First-principles data

Task: estimate the DFT-LDA result for BaSrHg₂P₂ (P3̄m1) (remark: without LO-TO splitting).
Answer: highest optical phonon frequency at Γ 252 1/cm

Task: estimate the vdW-DF3-opt2 result for GaBP₂ (R3m) (remark: without LO-TO splitting).
Answer: highest optical phonon frequency at Γ 744 1/cm

Q: What does DFT (r2SCAN) give for Na₅NpO₆ (C2/m) (remark: without LO-TO splitting)?
A: The highest optical phonon frequency at Γ is 685 1/cm.

Q: What does DFT (PBEsol) give for GaAlPAs (Pmm2) (+2.25% biaxial strain in the (100) plane) (remark: without LO-TO splitting)?
A: The highest optical phonon frequency at Γ is 394 1/cm.

Task: estimate the MACE-MPA-0 (machine-learned potential) result for Ca2GaNbO6 (I4/m) (remark: without LO-TO splitting).
Answer: highest optical phonon frequency at Γ 788 1/cm

Q: What does PET-OMat-S (machine-learned potential) give for Pd₂NiSn (P4/mmm) (remark: without LO-TO splitting)?
A: The highest optical phonon frequency at Γ is 208 1/cm.

Q: What does PET-OMat-S (machine-learned potential) give for CrPt₄CoP (P4/mmm) (remark: without LO-TO splitting)?
A: The highest optical phonon frequency at Γ is 339 1/cm.

Q: What does MACE-MPA-0 (machine-learned potential) give for Ag₂ZnSnSeTe₃ (Cm) (remark: without LO-TO splitting)?
A: The highest optical phonon frequency at Γ is 177 1/cm.

Q: What does DFT (PBEsol) give for NbTa₂SiC₄ (P3m1) (remark: without LO-TO splitting)?
A: The highest optical phonon frequency at Γ is 730 1/cm.

Q: What does DFT-LDA give for zinc-blende HgSe (F-43m) (remark: without LO-TO splitting)?
A: The highest optical phonon frequency at Γ is 137 1/cm.
Experiment gives HgSe (F-43m) a highest zone-centre phonon of 133 cm⁻¹ (90 K, Raman scattering).

Task: estimate the BEEF-vdW result for KHSe (P2₁/m) (remark: doubtful: it relaxed to a cell whose proportions differ from the given one's by over 8%; without LO-TO splitting).
Answer: highest optical phonon frequency at Γ 2292 1/cm

Task: estimate the rVV10 result for C₂H₈IN (C2/m) (at 1.5 GPa) (remark: without LO-TO splitting).
Answer: highest optical phonon frequency at Γ 3074 1/cm

Task: estimate the DFT (PBEsol) result for Ti₂HfC (P6₃/mmc) (remark: without LO-TO splitting).
Answer: highest optical phonon frequency at Γ 629 1/cm

Q: What does MACE-MPA-0 (machine-learned potential) give for SrHg₂Ga₂ (P4/nmm) (remark: without LO-TO splitting)?
A: The highest optical phonon frequency at Γ is 141 1/cm.

Task: estimate the PET-MAD-S 1.6 (machine-learned potential) result for BaCdPt (P4/nmm) (remark: without LO-TO splitting).
Answer: highest optical phonon frequency at Γ 134 1/cm

Task: estimate the optB88-vdW result for TaRhCu4 (F-43m) (remark: without LO-TO splitting).
Answer: highest optical phonon frequency at Γ 402 1/cm

Task: estimate the MACE-MPA-0 (machine-learned potential) result for MnOs₆Ga (P6̄m2) (remark: without LO-TO splitting).
Answer: highest optical phonon frequency at Γ 220 1/cm

Q: What does GAM give for Cs₃TaSe₄ (I4̄2m) (remark: without LO-TO splitting)?
A: The highest optical phonon frequency at Γ is 254 1/cm.

Q: What does MACE-MPA-0 (machine-learned potential) give for Zr4FeCu3 (Pmmm) (remark: without LO-TO splitting)?
A: The highest optical phonon frequency at Γ is 180 1/cm.

Q: What does PET-OMAD-S (machine-learned potential) give for Cu₂ZnHfS₄ (P4̄2m) (remark: without LO-TO splitting)?
A: The highest optical phonon frequency at Γ is 381 1/cm.

Q: What does PET-MAD-S 1.6 (machine-learned potential) give for SrMg₂Au₂In₂ (R3̄m) (remark: without LO-TO splitting)?
A: The highest optical phonon frequency at Γ is 262 1/cm.

Q: What does hybrid DFT (HSE06) give for FePt2Co (Pmmm) (remark: without LO-TO splitting)?
A: The highest optical phonon frequency at Γ is 235 1/cm.

Task: estimate the DFT (PBEsol) result for Ca2GeS3 (C2/c) (remark: without LO-TO splitting).
Answer: highest optical phonon frequency at Γ 267 1/cm

Task: estimate the hybrid DFT (HSE06) result for WCu₇ (Fm3̄m) (remark: without LO-TO splitting).
Answer: highest optical phonon frequency at Γ 238 1/cm